DFT results

MnSc2TeO8 (space group #65), ferromagnetic configuration
functional: PBEsol
volume: 11 Å³ per atom

Sn3VS7Se (space group #156), -3% (0001) biaxial strain
functional: rVV10
volume: 22 Å³ per atom

C10H8N6 (space group #4), P = 1.5 GPa
functional: PET-OMat-S+D3(BJ) (machine-learned potential)
remark: doubtful: it relaxed to a cell whose proportions differ from the given one's by over 8%
volume: 10 Å³ per atom
measured: C10H8N6 (P21) at ambient pressure: volume 9.85 Å³/atom (296 K, diffraction)

BiAg6PS6 (space group #146)
functional: PBEsol
volume: 21 Å³ per atom

MoRuIrO6 (space group P-3m1)
functional: PBEsol
volume: 10 Å³ per atom

BiMn2Na3O6 (space group #12), P = 15 GPa
functional: HSE06
volume: 11 Å³ per atom

Pd3MnFe4 (space group #123)
functional: PET-OMat-S (machine-learned potential)
volume: 13 Å³ per atom

Au6PdMg (space group #139), -2.4% (001) biaxial strain
functional: EAM (force field)
volume: 17 Å³ per atom

KZnCoH6 (space group P312), at 20 GPa
functional: PET-OMat-S (machine-learned potential)
volume: 7 Å³ per atom

Ga3Tl3Se4Te2 (space group #8)
functional: rVV10
volume: 31 Å³ per atom

Sc3Ga2Al3P8 (space group Cmm2), +0.8% biaxial strain in the (001) plane
functional: PET-MAD-S 1.6 (machine-learned potential)
volume: 23 Å³ per atom

C20H8Cl4N2 (space group P21/c), at 3 GPa
functional: rVV10
volume: 10 Å³ per atom
measured: C20H8Cl4N2 (P21/c) at ambient pressure: volume 11.88 Å³/atom (150 K, diffraction)

Pb3ZnSTe3 (space group R3m)
functional: PET-OMat-S (machine-learned potential)
volume: 38 Å³ per atom

Sn2Ba (space group #191)
functional: MACE-MPA-0 (machine-learned potential)
volume: 37 Å³ per atom
measured: Sn2Ba (P-3m1): volume 34.65 Å³/atom (293 K, diffraction)

TiCaCl6 (space group #166)
functional: r2SCAN
volume: 35 Å³ per atom

FeTi3Hf2 (space group #166)
functional: MACE-MPA-0 (machine-learned potential)
volume: 17 Å³ per atom